Calculated properties

formula; space group; system; method; remark; result; observed
monoclinic Hf2ZrSe4Te2; C2/m, #12; free-standing 2D crystal, 1 layer; r²SCAN+rVV10; -; electron affinity χ 5.0 eV; -
ilmenite-type LiNbO3; -; -; DFT-PBEsol; -; "polycrystalline shear modulus in the Voigt-Reuss-Hill approximation 39.88 GPa; E_VRH 104.0 GPa; C11 219.7 GPa; C12 108.1 GPa; C13 20.89 GPa; C33 125.4 GPa"; "LiNbO3 (R3c): Young's modulus 170 GPa; LiNbO3 (trigonal, R3c): shear modulus 66.2 GPa (single crystal, 293 K, Hill average of single-crystal constants, adiabatic, resonance)"
Hf3ZrAl4N8; P-3m1; -; DFT-PBEsol; doubtful: it includes the strain energy of another functional's geometry; formation energy per atom -1.5 eV atom⁻¹; -
4H-SiC; P6_3mc, #186; N on the C site (site 2 of 2), 6.25% N; HSE03; -; "computed widest DOS gap near the Fermi level E_F 2.051 eV; computed electronic gap between occupied and empty levels 0.000 eV"; undoped SiC (4H, P63mc): band gap 3.2 eV (scanning tunnelling spectroscopy)
ZrTiO4; P21; (100) surface, 9.9 Å film; revTPSS; doubtful: it includes the strain energy of another functional's geometry; E_surf 1.3 J/m2; -
rhombohedral GeTiO3; R-3, #148; free-standing 2D crystal, 1 layer; DFT-PBE; -; ionization potential (IP) 5.6 eV; -
hexagonal Ca3Hg3As2P; P-62m, #189; -; DFT-PBEsol; -; average volume per atom 23 Å³ per atom; -
monoclinic In3GaAs2Sb2; Pm, #6; -; DFT (LDA); -; electronic DOS in a window of about ±0.4 eV centered on the Fermi energy 0.390 states/eV per atom; -